When Tl2ThTe3 [C2/m] is calculated with r2SCAN+rVV10, the largest principal value of the r2SCAN BTE lattice thermal conductivity tensor at 300 K is 0.87 W/(m·K).

When GeSe2 [I-42d] is calculated with Boltzmann equation in r2SCAN, the r2SCAN BTE coherent share of κ_lat at 300 K is 1.83 %, the κL,max/κL,min at 300 K (r2SCAN, BTE) is 1.34, the lowest directional κL at 300 K (r2SCAN, phonon BTE) is 3.42 W/(m·K), the r2SCAN BTE mode-averaged phonon linewidth normalized by frequency at 300 K is 0.91 % and the directionally averaged lattice thermal conductivity κL at 300 K from the r2SCAN phonon BTE is 3.80 W/(m·K).

We ran hybrid DFT (HSE06) on layered Li2Ti3O7 and found that its theoretical electronic band gap is 4.81 eV.

We ran DFT (r2SCAN) on TbFe4C [P6/mmm] and found that its atomic volume is 12.9 Å3/atom.

When SmZnAsO [P4/nmm] is calculated with HSE06 with spin-orbit coupling where it matters, over all directions (remark: without spin-orbit coupling), the electron band mass is 0.29 mₑ.

When cubic CaSiO3 perovskite [Pm-3m] is calculated with r2SCAN0, the theoretical minimum direct energy gap is 8.65 eV, the mass per unit volume is 4.31 g/cm³ and the energy above the convex hull of competing phases is 189 meV/atom. When it is measured, the density is 4.2 g/cm³ (cubic perovskite, 298 K).

We ran hybrid DFT (HSE06) on β-Er2Si2O7 (temperature: 300) and found that its κL along c at 300 K (HSE06, phonon BTE) is 9.38 W/(m·K). Measurements on Er2Si2O7 (C2/m) find a thermal conductivity of 4.6 W/(m K) (polycrystal, 295 K, steady-state thermoreflectance).

We ran DFT (r2SCAN) on Cu2ZnSnTeSe3 [P1] and found that its atomic volume is 24.4 Å3/atom.

When HfMoGe(101) surface [Pnma] is calculated with r2SCAN+rVV10, the surface energy γ is 2.52 J/m².

When Hf2S [Pnnm] is calculated with DFT (r2SCAN), the enthalpy of formation is -1.07 eV per atom.

When ordered ZnTe0.5S0.5 [Cm] is calculated with DFT (r2SCAN), the enthalpy of formation is -0.72 eV per atom.

We ran DFT (r2SCAN) on Hf6PtSb2 [P-62m] and found that its product of bulk resistivity and electron mean free path is 18.7 10⁻¹⁶ Ω m², its (ρλ)_min (best transport axis) is 7.2 10⁻¹⁶ Ω m², its resistivity scaling figure of merit ρ0 × λ (worst axis) is 92.9 10⁻¹⁶ Ω m² and its degree of current spin polarization (negative when minority-spin dominated) is 0.00 %.

When the (111) surface of LaGaTe2 [Cmcm] is calculated with r2SCAN+rVV10, the vacuum work function is 3.33 eV.

We ran r2SCAN+U+rVV10 on MnIBr3 [P2/c] and found that its total magnetic moment per atom is 0.00 μB per atom.

When pyrite-type OsSe2(111) surface is calculated with DFT (r2SCAN), the vacuum work function is 5.24 eV.

When Hg2BeTe3 [Cc] is calculated with hybrid DFT (HSE06), the theoretical electronic band gap is 1.13 eV.

We ran r2SCAN+rVV10 on Ca3Ag6Sn5 [Immm] and found that its bulk modulus B0 is 68 GPa.

When Hg2ZnSe3(100) surface [Imm2] is calculated with DFT (r2SCAN), the surface energy γ is 0.24 J/m².

We ran r2SCAN+rVV10 on CsErTe2 [R-3m] and found that its enthalpy of formation is -1.64 eV per atom.

When Ba2Mn2Sb2O [P63/mmc] is calculated with Meep, on r2SCAN+rVV10 with the gap of HSE06, the 365 nm extinction ratio as a wire-grid polarizer is 23.4 dB and the wire-grid transmittance T at λ = 365 nm is 67 %.

When La3Co2Sn7 [Cmmm] is calculated with r2SCAN+rVV10, the theoretical electronic band gap is 0.00 eV.

We ran DFT (r2SCAN) on perovskite-type PrRh3B(111) surface and found that its surface energy γ is 1.99 J/m².

We ran Boltzmann equation in r2SCAN on Al2SiO5 [Pnnm] and found that its r2SCAN BTE coherent share of κ_lat at 300 K is 6.92 %, its κL,max/κL,min at 300 K (r2SCAN, BTE) is 1.95, its lowest directional κL at 300 K (r2SCAN, phonon BTE) is 7.53 W/(m·K), its r2SCAN average phonon linewidth-to-frequency ratio at 300 K is 1.8 % and its lattice thermal conductivity (κxx + κyy + κzz)/3 at 300 K in r2SCAN is 11.74 W/(m·K). In experiments on it, the thermal conductivity is 7.58 W/(m K) (andalusite, 293 K).

When CaNdAlO4 [I4mm] is calculated with DFT (r2SCAN), the atomic volume is 11.7 Å3/atom.

When HoFeCo(013) surface [Imma] is calculated with DFT (r2SCAN), the surface energy γ is 1.73 J/m².

We ran perturbation theory (r2SCAN) on TlSeS2 [P1] and found that its high-frequency dielectric constant used as input to AMSET is 7.4.

We ran DFT (r2SCAN) on Er2TeO6 [P42/mnm] (remark: 4f moments left out) and found that its total magnetic moment per atom is 0.00 μB per atom.

We ran DFT (r2SCAN) on ScAg2In4 [I4/mmm] and found that its mean interband contribution to Im ε between 800 and 2500 nm is 45.0, its average C_abs/V of a small sphere in water (λ = 700–1350 nm) is 4.1 μm² per μm³ and its average C_abs/V of a small sphere in water (λ = 400–700 nm) is 10.7 μm² per μm³.

We ran DFT (r2SCAN) on Fe2Sc2S5 [Cmc21] and found that its elastic shear modulus is 33 GPa and its tensile modulus is 88 GPa.

We ran r2SCAN+rVV10 on Sr4Mo3O10 [I4/mmm] and found that its mass per unit volume is 5.92 g/cm³, its energy above the convex hull of competing phases is -4 meV/atom, its crystal binding energy relative to isolated atoms is 5.94 eV per atom and its N(EF) is 0.24 per eV per atom.

We ran hybrid DFT (HSE06) on Li4Ca3Ge2N6 [C2/m] and found that its theoretical minimum direct energy gap is 3.93 eV.

When G-phase Zr6Co16Ge7 is calculated with DFT (r2SCAN), the atomic volume is 13.4 Å3/atom.